Calculated properties

We ran DFT (r2SCAN) on TeOBr$_4$ (I4/m, No. 87) (on the lattice of WOBr4) and found that its computed VBM–CBM gap is 0.4 eV.
When BaGd$_2$Se$_3$ (C2/m, No. 12) is calculated with HISS, the computed VBM–CBM gap is 0.0 eV.
When In$_2$Ga$_3$Al$_3$P$_8$ (P3m1, No. 156) is calculated with DFT (r2SCAN), the computed VBM–CBM gap is 1.4 eV.
We ran DFT (PBEsol) on RhCu$_7$ (P$\bar{6}$m2, No. 187) (at 10 GPa) and found that its computed VBM–CBM gap is 0.0 eV.
When Cs$_2$LiCrH$_6$ (P$\bar{3}$m1, No. 164) is calculated with CAM-B3LYP, the computed VBM–CBM gap is 8.1 eV.
When Zr$_7$Te (Fm$\bar{3}$m, No. 225) is calculated with DFT-LDA, the computed VBM–CBM gap is 0.0 eV.
When La$_2$Bi$_2$O$_4$I$_3$Br (I4mm, No. 107) is calculated with evGW0@PBEsol, the computed VBM–CBM gap is 3.1 eV.
We ran r2SCAN0 on WMoO6 (R3m) (-1.5% biaxial strain in the (0001) plane, other dimensions held) and found that its computed VBM–CBM gap is 4.2 eV.
We ran hybrid DFT (HSE06) on Sr$_3$Ca$_3$As$_4$N$_2$ (P$\bar{6}$2m, No. 189) and found that its computed VBM–CBM gap is 0.8 eV.
We ran hybrid DFT (HSE06) on MgZn$_4$Se$_4$Te (Imm2, No. 44) (-3.6% biaxial strain in the (001) plane, other dimensions held) and found that its computed VBM–CBM gap is 2.4 eV.
We ran r2SCAN+rVV10 on CoPtNiSi3 (Pmm2) (-3.6% uniaxial strain along [100]) and found that its computed VBM–CBM gap is 0.0 eV.
In the lab, unstrained CaIrO3 (post-perovskite, Cmcm) shows a band gap of 0.34 eV (resistivity). We ran HISS on CaIrO$_3$ (P6$_3$22, No. 182) (+1.5% biaxial strain in the (0001) plane, other dimensions held) and found that its computed VBM–CBM gap is 0.0 eV.
Experiment gives Se (hexagonal, P3121) at ambient pressure a band gap of 1.74 eV (300 K). We ran rVV10 on Se (Cmme, No. 67) (at 3 GPa) and found that its computed VBM–CBM gap is 0.0 eV.
When C$_4$H$_{10}$N$_2$O$_4$ (Pccn, No. 56) is calculated with HISS, the computed VBM–CBM gap is 7.9 eV.
When Rb$_2$SiF$_6$ (Fm$\bar{3}$m, No. 225) is calculated with DFT (PBEsol), the computed VBM–CBM gap is 7.3 eV.
We ran DFT (PBEsol) on Mg$_2$Pb$_3$Se$_3$S$_2$ (Imm2, No. 44) (+0.75% uniaxial strain along [100]) and found that its computed VBM–CBM gap is 0.7 eV.
We ran DD-RSH-CAM on OsO2F4 (P61) (+1% biaxial strain in the (0001) plane) and found that its computed VBM–CBM gap is 6.1 eV.
When AlAsO$_4$ (C222$_1$, No. 20) (-3% biaxial strain in the (001) plane) is calculated with HSEsol, the computed VBM–CBM gap is 6.2 eV.
We ran hybrid DFT (HSE06) on In$_5$SnSb$_2$AsTe (P1, No. 1) (+2% biaxial strain in the (001) plane) and found that its computed VBM–CBM gap is 0.0 eV.
We ran DFT (r2SCAN) on Tl3TeO3F3 (R3) and found that its computed VBM–CBM gap is 3.1 eV.
Measurements on ZnSnAs2 (I-42d) find a band gap of 0.7 eV. When ZnSnAs$_2$ (Amm2, No. 38) is calculated with mBEEF (remark: doubtful: the gap is so narrow that the bands may be crossed or inverted), the computed VBM–CBM gap is 0.0 eV.
We ran hybrid DFT (HSE06) on In4GeS3 (I4/mmm) (at 1 GPa) and found that its computed VBM–CBM gap is 0.0 eV.
We ran DFT (PBEsol) on ZnCdSi$_2$As$_4$ (I$\bar{4}$, No. 82) and found that its computed VBM–CBM gap is 0.8 eV.
We ran HSEsol on OCl$_2$ (I4$_1$/amd, No. 141) (at 2 GPa) and found that its computed VBM–CBM gap is 2.9 eV.